crystal & symmetry & system & observed & theory & result \\
\hline
TiNb$_{3}$O$_{6}$ & R$\bar{3}$, rhombohedral & - & - & r2SCAN & shear elastic modulus 79 GPa; Young's modulus (Y) 205 GPa \\
Zr3GeO8 & I-42m & - & - & PBEsol, with faces that a learned potential relaxed and DFT didn't & nanoparticle formation energy ΔE$_{f}$ at a size of 5 nm, using slab models relaxed only with a machine-learned interatomic potential -2.932 eV per atom \\
BaGdO$_{2}$F & Imma, orthorhombic & - & - & r2SCAN & bulk modulus K 98 GPa \\
MgZnO$_{2}$ & R$\bar{3}$m, rhombohedral & - & MgZnO2 (alloy, P63mc): band gap = 4.5 eV (film) & DD-r2SCANH with spin-orbit coupling & computed energy gap 5.97 eV \\
ScZr2Ni2 & R-3 & (10-10) surface, no spin & - & r2SCAN & E$_{surf}$ 1.64 J m-2 \\
BiPd2RhTe2 & Pnma & (001) surface, slab: large & - & RPBE & ΔE_H (RPBE) 0.02 eV; ΔE_S (RPBE) 0.26 eV; RPBE adsorption energy of H relative to that of S -0.23 eV \\
Lu$_{5}$W$_{2}$N$_{5}$ & I4/mmm, tetragonal & (110) slab & - & r2SCAN & workfunction 3.19 eV \\
HgIr2S4 & Fd-3m & - & - & HSE06 & computed energy gap 1.92 eV \\